DFT results

r²SCAN gives La<sub>2</sub>Ni<sub>2</sub>SiAs (P-6m2) an E<sub>form</sub> of -1.0 eV per atom. r²SCAN predicts that NbNO (C2/m) has a volume of 14 Å3/atom. Experimentally, NbNO (P21/c) has a volume of 10.65 Å³/atom (diffraction). GGA-PBEsol predicts that RuRh5 (P2/m) has a density of states within about 0.4 eV of the Fermi energy of 1.194 states/eV per atom. HSE06 predicts that Na<sub>2</sub>ScAsS<sub>4</sub> (P2/m) has a volume of 20 Å3/atom. HSE06 predicts that Ti5Al2 (C2/m) has a bulk modulus B<sub>0</sub> of 123 GPa. TPSS predicts that MgZnO2 (Pmmn) (+1.5% biaxial strain in the (100) plane) has a computed direct band gap of 2.774 eV. As measured, MgZnO2 (alloy, P63mc) has a band gap of 4.5 eV (film). rVV10 gives TiMo<sub>3</sub>S<sub>5</sub>Se<sub>3</sub> (P3m1) a density of states within about 0.4 eV of the Fermi energy of 0.527 states/eV per atom, a G<sub>H</sub> of 30.92 GPa, a Hill-averaged Young's modulus of 76.42 GPa, an elastic stiffness constant C<sub>11</sub> of 145.0 GPa, an elastic stiffness constant C<sub>12</sub> of 17.78 GPa and an elastic stiffness constant C<sub>13</sub> of 21.90 GPa. DSH predicts that Ga2AlP2As (P3m1) (+3.6% biaxial strain in the (0001) plane) has a computed direct band gap of 1.728 eV. HSE06+BSE predicts that Ag2PbGeCl6 (R3) has a binding energy E<sub>bind</sub> of the lowest momentum-direct exciton of 0.797 eV and a refractive index at λ = 589 nm from the Bethe–Salpeter equation of 2.185. PBEsol+SOC gives CaPtGa<sub>6</sub> (P4/mmm) a computed band gap E<sub>g</sub> of 0.0 eV. GGA-PBEsol predicts that Sc4SbS4 (I4/m) has a volume of 20 Å3/atom. HSE06 gives CsNaPdH<sub>2</sub> (I4mm) a computed band gap E<sub>g</sub> of 0.8 eV. r2SCAN+SOC gives ZrGa<sub>2</sub> (P6/mmm) (strained +3% in shear between [0001] and [11-20]) a density of states within about 0.2 eV of the Fermi energy of 0.168 states/eV per atom, an energy difference ΔE with respect to the unstrained lattice of 4.184 meV/atom and a stress in shear of 2.519 GPa. mBEEF predicts that Mo<sub>2</sub>ZnC (P-6m2) has an E<sub>form</sub> of 0.1 eV per atom. HSE06 gives CuNiGe3O8 (Cm) (-2.25% biaxial strain in the (100) plane, other dimensions held) (remark: doubtful: two programs disagree under PBEsol) a net spin moment of 0.2 μ_B/atom. MACE-MPA-0 (machine-learned potential) gives ordered Ta<sub>0.5</sub>Nb<sub>1.5</sub>Ni (Amm2) an E<sub>form</sub> of -0.1 eV per atom.